First-principles data

Y2S2Se in Immm was studied in PET-OMat-S+D3(BJ) (machine-learned potential), where its atomic volume equals 26.7 Å³ per atom.
Within SevenNet-l3i5 (machine-learned potential), Fe8Co3Ni in C2/m is found to have an arithmetic mean of the Voigt and Reuss shear moduli of 82.23 GPa, a Hill Young's modulus EH of 223.4 GPa, a highest Gamma-point phonon wavenumber of the calculated cell of 302.1 cm⁻¹, an isotropic Poisson ratio (VRH) of 0.358, a longitudinal acoustic velocity (polycrystalline average) of 6.777 km s⁻¹ and an aggregate shear-wave velocity VS of 3.183 km s⁻¹.
HfSnS2Se2 in Pm was studied in rVV10, where its arithmetic mean of the Voigt and Reuss shear moduli equals 14.99 GPa, its Hill Young's modulus EH equals 38.66 GPa and its isotropic Poisson ratio (VRH) equals 0.289.
Within SCAN0, selenium tetrafluoride (SeF4) in P2_1 (P = 0.5 GPa) is found to have a calculated VBM–CBM gap of 6.77 eV.
Experiment gives unstrained WTe2 (orthorhombic, Pmn21) a density of 9.43 g/cm³ (298 K). 2H-tungsten ditelluride (+2.4% (0001) biaxial strain) was studied in r²SCAN+rVV10, where its unit-cell parameter a equals 3.624 Å, its c equals 14.05 Å, its theoretical density equals 9.127 g/cm3, its average distance from each atom to its closest neighbor equals 2.739 Å, its minimum first-shell distance around W equals 2.739 Å and its longest W–X distance (X = first-shell neighbor) equals 2.739 Å.
Within PET-OMAD-S (machine-learned potential), MgHgS2 in R-3m is found to have an elastic stiffness c11 of 53.60 GPa, an elastic stiffness c12 of 27.10 GPa, an elastic stiffness c13 of 32.41 GPa, an elastic stiffness c33 of 193.2 GPa and an elastic stiffness c44 of 0.92 GPa.
Within PBEsol, AgZnIn2 in Amm2 (remark: without LO-TO splitting) is found to have a highest phonon wavenumber at q = 0 (without LO–TO splitting) of 173 cm⁻¹.
Within PBEsol+SOC, TiAuAl in F-43m (keeping the HfAuAl lattice) is found to have a calculated VBM–CBM gap of 0.43 eV.
Pd2Cl5F3 in Cm (-2.4% (001) biaxial strain) was studied in LDA (remark: doubtful: the gap is so narrow that the bands may be crossed or inverted), where its calculated VBM–CBM gap equals 0.08 eV.
TaMo2 in Fd-3m was studied in HISS, where its lowest q = 0 optical phonon frequency ν_opt (minus sign if imaginary) equals 121.0 cm⁻¹.
Within PBEsol, scheelite lutetium niobate is found to have an enthalpy of formation of -3.24 eV/atom.
Measurements on Si0.5Ge0.5 (alloy, amorphous) find an optical gap of 1.45 eV (film, hydrogenated a-Si,Ge:H, about 50 at.% Ge, glow discharge, Tauc plot). SiGe in I2_12_12_1 was studied in HSE06, where its calculated VBM–CBM gap equals 0.98 eV.
Within SevenNet-0 (machine-learned potential), WMoRu5Cu in Amm2 is found to have a bulk elastic modulus of 279 GPa.
Within r²SCAN+rVV10, 1T-HfSe2 in P-3m1 (+1.8% shear strain between [1-100] and [11-20]) is found to have an energy relative to the unstrained structure of 1.310 meV atom⁻¹ and a σ_shear of 0.922 GPa.
Sr4GeSe5 in I4 was studied in vdW-DF2, where its CBM effective mass equals 0.49 m₀.
ZnSiGeO5 in C2/c was studied in r2SCAN, where its mean electronic dielectric constant ε∞ equals 3.394 and its orientationally averaged refractive index in the long-wavelength limit equals 1.842.
Within PBEsol, K3CrMo2O6 in C2/m (remark: not the ground state) is found to have an enthalpy of formation of -1.61 eV/atom.
Experiment gives MnNi (P4/mmm) a = 2.6, c = 3.55 Å (L1_0, small primitive tetragonal cell). L10 MnNi in P4/mmm was studied in r2SCAN, where its theoretical density equals 7.871 g/cm3, its average distance from each atom to its closest neighbor equals 2.542 Å, its unit-cell parameter a equals 2.631 Å, its c equals 3.464 Å and its avg. NN distance at the Ni site (12 neighbors) equals 2.571 Å.
Within PBEsol, alpha-magnesium sesquicarbide is found to have a lowest q = 0 optical phonon frequency ν_opt (minus sign if imaginary) of 99.12 cm⁻¹, a mean electronic dielectric constant ε∞ of 5.637 and an orientationally averaged refractive index in the long-wavelength limit of 2.374.
As measured, BiSI (Pnma) has a highest zone-centre phonon of 284 cm⁻¹ (film, Raman). Within MACE-MPA-0+D3(BJ) (machine-learned potential), bismuth sulfoiodide (BiSI) in C2/m (remark: without LO-TO splitting) is found to have a highest phonon wavenumber at q = 0 (without LO–TO splitting) of 276 cm⁻¹.
Experimentally, unstrained Zn2SiO4 (willemite, R-3) has a band gap of 5.4 eV. Within HSE06, Zn2SiO4-III in Pnma (+4.5% shear strain between [001] and [010]) is found to have a calculated smallest direct gap of 4.643 eV, an energy relative to the unstrained structure of 3.565 meV atom⁻¹ and a σ_shear of 2.018 GPa.
Within HSE06, Ru5Ni in P-6m2 (uniaxially strained by +2.4% along [1-100]) is found to have an atomic volume of 13.0 Å³ per atom.
Experimentally, PtSe2 (P-3m1) at ambient pressure has a density of 9.53 g/cm³. platinum diselenide (PtSe2) in R-3m (P = 1 GPa) was studied in r²SCAN+D3(BJ), where its unit-cell parameter a equals 3.681 Å, its c equals 16.83 Å, its theoretical density equals 8.906 g/cm3, its average distance from each atom to its closest neighbor equals 2.503 Å, its minimum first-shell distance around Se equals 2.503 Å and its longest Se–X distance (X = first-shell neighbor) equals 2.503 Å.
Within WC, AgZnGa6 in P4/mmm (keeping the MgZnGa6 lattice) is found to have a N(E) within ~0.2 eV of EF of 0.365 states/eV per atom.
Mg3Y3AuSi2 in P-62m was studied in WC, where its N(E) within ~0.2 eV of EF equals 0.286 states/eV per atom.
Within r2SCAN, Ge8SnSi in Cm is found to have an alloy formation enthalpy from the C2/m parent compounds Ge4Si and Ge4Sn of 8.622 meV atom⁻¹.
Within r2SCAN, CuGaCl4 in I-4 (+2% biaxial strain in the (001) plane, other dimensions held) is found to have an energy relative to the unstrained structure of 1.041 meV atom⁻¹ and a mean in-plane stress σ∥ (positive = tensile) of 0.316 GPa.
Within r2SCAN, Ba2AgCuTe2F2 in P-4m2 (P = 2 GPa) is found to have an atomic volume of 23.2 Å³ per atom.
Li2CdGeSe2Te2 in Fmm2 was studied in PBEsol (remark: without LO-TO splitting), where its highest phonon wavenumber at q = 0 (without LO–TO splitting) equals 385 cm⁻¹.
Within PBEsol, Sr3WO6 in C2/m is found to have an atomic volume of 14.6 Å³ per atom.
Sr2ZnCdO2Te2 in Cm was studied in r2SCAN, where its CBM effective mass equals 0.22 m₀.
Within r2SCAN, CdIn2HfO6 in R3 (keeping the CdIn2GeO6 lattice) is found to have an εs of 11.8.